Simulation summary

Stillinger-Weber (force field) gives ordered ZnS<sub>0.875</sub>Se<sub>0.125</sub> (P3m1, no. 156) (at 5 GPa) an average volume per atom of 19.3 Å³ per atom.

PET-MAD-S 1.6 (machine-learned potential) predicts that MgZn<sub>2</sub>S<sub>2</sub>Se (P3m1, no. 156) has an average volume per atom of 21.7 Å³ per atom.

r²SCAN gives LiAlNb<sub>2</sub>O<sub>6</sub> (Pmm2, no. 25) (at 2 GPa) an average volume per atom of 11.3 Å³ per atom.

MACE-MPA-0 (machine-learned potential) predicts that TiCrCo<sub>4</sub> (F-43m, no. 216) has an average volume per atom of 12.2 Å³ per atom.

rSCAN predicts that B32 lithium aluminide (at 7.5 GPa) has an average volume per atom of 14.2 Å³ per atom.

BLYP predicts that tetragonal perovskite BTO (remark: doubtful: it relaxed to a cell whose proportions differ from the given one's by over 8%) has an average volume per atom of 14.5 Å³ per atom. As measured, BaTiO3 (P4mm) has a volume of 12.81 Å³/atom (298 K, diffraction).

MACE-MPA-0 (machine-learned potential) gives LiAg<sub>2</sub>Al (P4/mmm, no. 123) an average volume per atom of 16.1 Å³ per atom. Experimentally, LiAg2Al (Fm-3m) has a volume of 15.74 Å³/atom (diffraction).

vdW-DF-cx predicts that bcc thallium metal has an average volume per atom of 28.6 Å³ per atom. In experiments on Tl (Im-3m), the volume is 29.25 Å³/atom (diffraction).

MACE-MPA-0+D3(BJ) (machine-learned potential) predicts that Ga2NAs (P3m1) (+2.4% biaxial strain in the (0001) plane) has an average volume per atom of 17.2 Å³ per atom.

GGA-PBE predicts that B2 nickel monoaluminide (at 2 GPa) has an average volume per atom of 12.0 Å³ per atom. Measurements on NiAl (Pm-3m) at ambient pressure find a volume of 11.96 Å³/atom (diffraction).

GGA-PBEsol gives ordered Ta<sub>0.25</sub>Nb<sub>0.75</sub>C (Pmmm, no. 47) an average volume per atom of 11.0 Å³ per atom.

GGA-PBE predicts that Mg7ZnO8 (P2/m) (-3% biaxial strain in the (010) plane) has an average volume per atom of 9.2 Å³ per atom.

GGA-PBE gives MgZn5O6 (Cm) (-0.8% biaxial strain in the (001) plane) an average volume per atom of 12.3 Å³ per atom.

GGA-PBE gives ordered Mg<sub>0.5</sub>Zn<sub>0.5</sub>O (Cm, no. 8) an average volume per atom of 12.3 Å³ per atom.

GGA-PBE gives MgMn<sub>6</sub>Sn<sub>6</sub> (P6/mmm, no. 191) (spins alternating (10-11) planes) an average volume per atom of 18.2 Å³ per atom.

SevenNet-l3i5 (machine-learned potential) gives B1 scandium mononitride (-2.4% uniaxial strain along [110]) an average volume per atom of 11.3 Å³ per atom. As measured, unstrained ScN (Fm-3m) has a volume of 10.94 Å³/atom (diffraction).

GGA-PBE predicts that TiTaO<sub>4</sub> (Cmmm, no. 65) has an average volume per atom of 11.5 Å³ per atom.

r²SCAN gives LuBiAl<sub>2</sub>O<sub>6</sub> (P4/mmm, no. 123) (at 6 GPa) an average volume per atom of 9.9 Å³ per atom.

PET-OMat-S (machine-learned potential) gives LiZn (R-3m, no. 166) an average volume per atom of 15.3 Å³ per atom. In experiments on LiZn (Fd-3m), the volume is 15.14 Å³/atom (diffraction).

GGA-PBE predicts that TiVSi<sub>4</sub> (F222, no. 22) (-2% biaxial strain in the (100) plane) has an average volume per atom of 13.1 Å³ per atom.

MACE-MPA-0 (machine-learned potential) predicts that NbVC<sub>2</sub> (P4/mmm, no. 123) has an average volume per atom of 10.3 Å³ per atom.

r²SCAN predicts that γ-trilithium phosphate has an average volume per atom of 9.7 Å³ per atom. In the lab, it shows a volume of 9.89 Å³/atom (diffraction).

PET-OMAD-S (machine-learned potential) gives Li<sub>2</sub>CuS<sub>2</sub> (P-4m2, no. 115) (P-4m2 order with 100% unlike pairs) an average volume per atom of 16.8 Å³ per atom.

PET-OMAD-S (machine-learned potential) gives gamma-TiCu (at 12 GPa) an average volume per atom of 12.8 Å³ per atom. In experiments on TiCu (P4/nmm) at ambient pressure, the volume is 14.22 Å³/atom (diffraction).